First-principles data

Task: estimate the SevenNet-0 (machine-learned potential) result for MgCoNi2C in No. 123.
Answer: lowest zone-center optical phonon frequency (negative if imaginary) -45.84 cm^-1

Q: What does rigid-ion Morse (force field) give for t-zirconium oxide ([110] axis strained uniaxially by -0.5%) (remark: doubtful)?
A: The lowest zone-center optical phonon frequency (negative if imaginary) is 214.5 cm^-1.

Task: estimate the PET-OMat-S (machine-learned potential) result for lanthanum tantalate in No. 13 ([001] axis strained uniaxially by -1%).
Answer: lowest zone-center optical phonon frequency (negative if imaginary) 95.75 cm^-1

Task: estimate the LDA result for CuAlTe2 in P3m1 (-0.5% biaxial strain in the (0001) plane).
Answer: lowest zone-center optical phonon frequency (negative if imaginary) 35.55 cm^-1

Task: estimate the Tersoff (force field) result for SiGe in P63mc (-4.5% biaxial strain in the (0001) plane, other dimensions held).
Answer: lowest zone-center optical phonon frequency (negative if imaginary) 77.95 cm^-1

Task: estimate the PBEsol result for Li2BrI in No. 160.
Answer: lowest zone-center optical phonon frequency (negative if imaginary) 33.91 cm^-1 and mean clamped-ion dielectric constant 3.108

Q: What does MACE-MPA-0 (machine-learned potential) give for WSiO4 in No. 109?
A: The lowest zone-center optical phonon frequency (negative if imaginary) is 82.31 cm^-1.

Q: What does GFN1-xTB (tight binding) give for a 2D slab of WMoS4 (isotropic in-plane strain of -2%)?
A: The lowest zone-center optical phonon frequency (negative if imaginary) is 122.6 cm^-1.

Task: estimate the PBE result for In2GaP3 in No. 44.
Answer: lowest zone-center optical phonon frequency (negative if imaginary) 69.36 cm^-1

Q: What does PBE+D3(BJ) give for indium(III) nitride (at 3 GPa)?
A: The lowest zone-center optical phonon frequency (negative if imaginary) is 80.41 cm^-1.

Q: What does PET-OMAD-S (machine-learned potential) give for InGa2Sb2As in No. 119?
A: The lowest zone-center optical phonon frequency (negative if imaginary) is 38.49 cm^-1.

Task: estimate the PBEsol result for KH2PO3Te in No. 8.
Answer: lowest zone-center optical phonon frequency (negative if imaginary) 69.36 cm^-1, mean clamped-ion dielectric constant 3.347 and directionally averaged long-wavelength refractive index 1.829

Task: estimate the PBEsol result for pyrite-type platinum diphosphide in No. 205 (+3% (001) biaxial strain).
Answer: lowest zone-center optical phonon frequency (negative if imaginary) 117.7 cm^-1, mean clamped-ion dielectric constant 20.67 and directionally averaged long-wavelength refractive index 4.546

Task: estimate the PET-OMat-S (machine-learned potential) result for platinum dialuminide in No. 225 (constrained to the PtIn2 lattice).
Answer: lowest zone-center optical phonon frequency (negative if imaginary) 97.32 cm^-1

Task: estimate the PET-OMAD-S (machine-learned potential) result for MoRuN2 in No. 156.
Answer: lowest zone-center optical phonon frequency (negative if imaginary) -185.5 cm^-1

Q: What does MACE-MPA-0 (machine-learned potential) give for MgCu2ZnO4 in No. 6?
A: The lowest zone-center optical phonon frequency (negative if imaginary) is 70.48 cm^-1.

Q: What does MACE-MPA-0 (machine-learned potential) give for TaNb7N8 in No. 10?
A: The lowest zone-center optical phonon frequency (negative if imaginary) is -58.22 cm^-1.

Task: estimate the PBEsol result for CaTaO3 in No. 221.
Answer: lowest zone-center optical phonon frequency (negative if imaginary) -81.89 cm^-1

Q: What does PBEsol give for antifluorite lithia (+3.6% (001) biaxial strain, out-of-plane dimension fixed)?
A: The lowest zone-center optical phonon frequency (negative if imaginary) is 386.7 cm^-1, the mean clamped-ion dielectric constant is 2.957, the directionally averaged long-wavelength refractive index is 1.720 and the optical anisotropy Δn (ne − no) is 0.006.
In experiments on unstrained Li2O (Fm-3m), the electronic permittivity is 2.68 (infrared reflectivity) and the refractive index is 1.644 (at 589 nm, handbook value).

Task: estimate the PBEsol result for SnSi3O8 in No. 10 ([001] axis strained uniaxially by +0.75%).
Answer: lowest zone-center optical phonon frequency (negative if imaginary) 173.2 cm^-1, mean clamped-ion dielectric constant 3.788 and directionally averaged long-wavelength refractive index 1.946

Q: What does PET-OMAD-S (machine-learned potential) give for InGaPAs in No. 156 ([0001] axis strained uniaxially by +0.75%)?
A: The lowest zone-center optical phonon frequency (negative if imaginary) is 49.70 cm^-1.

Task: estimate the PBEsol result for wurtzite magnesium telluride (+2% (11-20) biaxial strain, out-of-plane dimension fixed).
Answer: lowest zone-center optical phonon frequency (negative if imaginary) 39.17 cm^-1 and mean clamped-ion dielectric constant 5.569

Task: estimate the MACE-MPA-0 (machine-learned potential) result for RuNi in No. 123 (constrained to the RuIr lattice).
Answer: lowest zone-center optical phonon frequency (negative if imaginary) 88.41 cm^-1

Task: estimate the SevenNet-l3i5 (machine-learned potential) result for CsRbSnCl6 in No. 216.
Answer: lowest zone-center optical phonon frequency (negative if imaginary) 20.06 cm^-1

Task: estimate the SevenNet-0 (machine-learned potential) result for Ta2NbN3 in No. 38.
Answer: lowest zone-center optical phonon frequency (negative if imaginary) 99.30 cm^-1

Task: estimate the PET-OMat-S (machine-learned potential) result for Co2Ni3CuAl6 in Cm.
Answer: lowest zone-center optical phonon frequency (negative if imaginary) 106.7 cm^-1

Q: What does PBEsol give for CsKS in No. 216?
A: The lowest zone-center optical phonon frequency (negative if imaginary) is 88.56 cm^-1 and the mean clamped-ion dielectric constant is 3.420.

Task: estimate the PBE result for Zr2N2O in P21/m.
Answer: lowest zone-center optical phonon frequency (negative if imaginary) -41.48 cm^-1

Q: What does vdW-DF-cx give for AlCu in No. 123 (+1.5% (001) biaxial strain)?
A: The lowest zone-center optical phonon frequency (negative if imaginary) is 228.8 cm^-1.

Q: What does PET-OMat-S (machine-learned potential) give for AgTa2Sb3 in No. 115?
A: The lowest zone-center optical phonon frequency (negative if imaginary) is 76.94 cm^-1.

Q: What does PBE give for In2NAs in No. 31 (+2.4% (001) biaxial strain)?
A: The lowest zone-center optical phonon frequency (negative if imaginary) is 42.06 cm^-1.

Q: What does PBEsol give for NaInGeF6 in No. 216?
A: The lowest zone-center optical phonon frequency (negative if imaginary) is 50.78 cm^-1.